Computed values

formula, symmetry, system, theory, remark, result, expt.
C6Cl4S4, P21/c, -, rVV10, -, softest optical mode frequency at q = 0 (negative if unstable) 27.85 cm^-1, -
wurtzite CdSe, P63mc, +4.5% shear strain between [11-20] and [0001], GAM, -, conduction-band effective mass 0.06 mₑ, unstrained CdSe (P63mc): electron mass = 0.13 m_e (at Γ)
ε-iron monosilicide, P213, "ε_[110] = +1.5%, uniaxial", GGA-PBEsol, -, mean atomic volume 10.9 A^3/atom, -
Cs2ScAgH6, Fm-3m, -, r²SCAN+rVV10, doubtful: it includes the strain energy of another functional's geometry, formation energy -0.20 eV atom⁻¹, -
ZnCdSn4O6, Pm, -, r²SCAN, -, conduction-band effective mass 0.87 mₑ, -
Ba2SiTeSe3, P21/m, -, GGA-PBEsol, -, mean atomic volume 30.8 A^3/atom, -
Al6Si5, R-3c, at 10 GPa, r²SCAN, -, conduction-band effective mass 0.23 mₑ, -
dicobalt carbide, Pnnm, "uniaxial [100] strain of -2.25%, laterally clamped", r²SCAN-L, "doubtful: the average over energy may be far from the value at the Fermi level itself, and can even change the other way", electronic DOS in a window of about ±0.2 eV centered on the Fermi energy 0.878 states/eV per atom, -
GdY2Ag3In3, Amm2, -, GGA-PBEsol, -, mean atomic volume 22.6 A^3/atom, -
cesium hexafluoronickelate(IV), Fm-3m, -, r²SCAN, -, mean atomic volume 19.6 A^3/atom, -
InB2P2Sb, P3m1, -, GGA-PBEsol, -, softest optical mode frequency at q = 0 (negative if unstable) 58.72 cm^-1, -
ScAuGa, Imm2, -, r²SCAN, -, mean atomic volume 18.4 A^3/atom, -
argutite (germanium dioxide), -, -, GW (G0W0 from PBE), -, computed band gap 3.63 eV, "band gap = 4.68 eV (rutile, 10 K, optical absorption)"
Mn2FeInN, P4/mmm, -, PBEsol+DMFT, -, largest lasting magnetic moment of any d shell in the paramagnetic regime 1.893 μ_B; maximum short-time (τ = 0) d-shell moment 2.618 μ_B, -
C28H18N2O2, P21/c, under 3 GPa pressure, MACE-MPA-0+D3(BJ) (machine-learned potential), doubtful: it relaxed to a cell whose proportions differ from the given one's by over 8%, mean atomic volume 8.6 A^3/atom, "C28H18N2O2 (P21/c) at ambient pressure: volume = 9.75 Å³/atom (296 K, diffraction)"
Na2CaHfTe4, P2/m, -, HSE, -, mean atomic volume 30.7 A^3/atom, -
Pb3ZnS3Se, R3m, -, r²SCAN, -, mean atomic volume 24.4 A^3/atom, -
MoZn6, Fm-3m, -, LDA, -, electronic DOS in a window of about ±0.2 eV centered on the Fermi energy 0.730 states/eV per atom, -
LuNb2Al4, I4/mmm, under biaxial strain of +3% in the (001) plane, optB88-vdW, -, electronic DOS in a window of about ±0.2 eV centered on the Fermi energy 0.564 states/eV per atom, -
Au3GaTe4, I-42m, -, r²SCAN, -, mean atomic volume 30.0 A^3/atom, -
CH3Cl, Cmc21, at 3 GPa, HSE06+D3, -, mean atomic volume 9.9 A^3/atom, -
orthorhombic magnesium silicon nitride, Pna21, -, HSE, -, computed band gap 5.59 eV, "band gap = 5.6 eV (wurtzite-type superstructure, orthorhombic, powder, X-ray absorption and emission spectroscopy)"
V7Ru, I4/mmm, "ε_[001] = -4.5%, uniaxial", r²SCAN, -, electronic DOS in a window of about ±0.2 eV centered on the Fermi energy 0.951 states/eV per atom; strain energy 20.07 meV atom⁻¹; uniaxial normal stress (compression negative) -11.16 GPa, -
1T-HfS2, P-3m1, +1% uniaxial strain along [0001], rev-vdW-DF2, -, mean atomic volume 22.2 A^3/atom, -
BaFeTeO6, P312, -, mBEEF, -, net magnetic moment μ 0.22 μB per atom, -
La5Cd2Sn, I4/mcm, -3.6% biaxial strain in the (001) plane, HSE, -, computed band gap 0.00 eV, -
Ni2BiCuIn8, P422, -, optPBE-vdW, -, formation energy 0.02 eV atom⁻¹, -
MnS2, P63mc, -1.2% biaxial strain in the (0001) plane, PBEsol+DMFT, -, largest lasting magnetic moment of any d shell in the paramagnetic regime 2.766 μ_B; maximum short-time (τ = 0) d-shell moment 3.069 μ_B, -
Mg2GaAl3O8, R3m, under biaxial strain of +2.4% in the (10-10) plane, HSE, -, lattice parameter c 14.49 Å; calculated density 3.935 g/cc; avg. NN distance rNN 1.897 Å; shortest center-to-vertex distance in the Mg coordination polyhedron 1.932 Å; longest Mg bond length in the first coordination shell 2.077 Å; relative change in the (10-10) interplanar spacing -1.471 %, -
NaPdSb, P63/mmc, -, PBEsol+SOC, doubtful, electronic DOS in a window of about ±0.2 eV centered on the Fermi energy 0.480 states/eV per atom, -
PbGe3, R3m, -, r²SCAN, -, formation energy 0.18 eV atom⁻¹, -
Ga5AlN3As3, P3m1, under biaxial strain of +2.4% in the (0001) plane, HSE, -, computed band gap 0.00 eV, -